First-principles data

compound, symmetry, system, method, remark, result, expt.
PbPdRuZn, P4mm, "Zn_Pb×, supercell size: 32 atoms", r²SCAN, -, N(E) within ~0.4 eV of EF 0.450 states/eV per atom, -
Ta2WMoP4, Cm, "neutral Mo-on-Ta antisite (site 1 of 2), 24-atom cell, from the pure elements", LAK, doubtful: it includes the strain energy of another functional's geometry, E_f 0.58 eV, -
H₄K₃Rb, Pm3̄m, -, PBEsol, -, harmonic mean of the directional hole effective masses 0.954 m_e; Voigt–Reuss–Hill shear modulus 10.53 GPa; Young's modulus (Voigt–Reuss–Hill average) 25.34 GPa; highest phonon frequency at q = 0 for the cell used in the calculation 656.9 1/cm; mixing energy relative to RbH and KH in the Fm3̄m structure 6.537 meV per atom; polycrystalline Poisson's ratio ν (Hill average) 0.203, -
CGe₃Si₃Sn, Amm2, -, MACE-MPA-0 (machine-learned potential), -, Debye temperature from elastic constants 298.1 K, -
Sb₂SeTe₂, R3m, "nanosheet, 1 ML", HSE06@PBE, doubtful, valence band maximum below the vacuum level 4.99 eV, -
orthorhombic chromium orthovanadate, Cmcm, -, PBEsol, -, computed electronic band gap 0.39 eV, "optical gap 2.62 eV (from a Tauc plot for direct transitions, at room temperature, by optical absorption, on a pressed polycrystalline pellet)"
CoNiSi₆V (100) surface, I4mm, 7.2-Å-thick slab, PBE, -, N(E) within ~0.2 eV of EF 0.474 states/eV per atom, -
Ge₂Si (100) surface, C2/m, "film thickness: 18.0 Å, termination: H", PBE, -, electron affinity χ 3.66 eV, -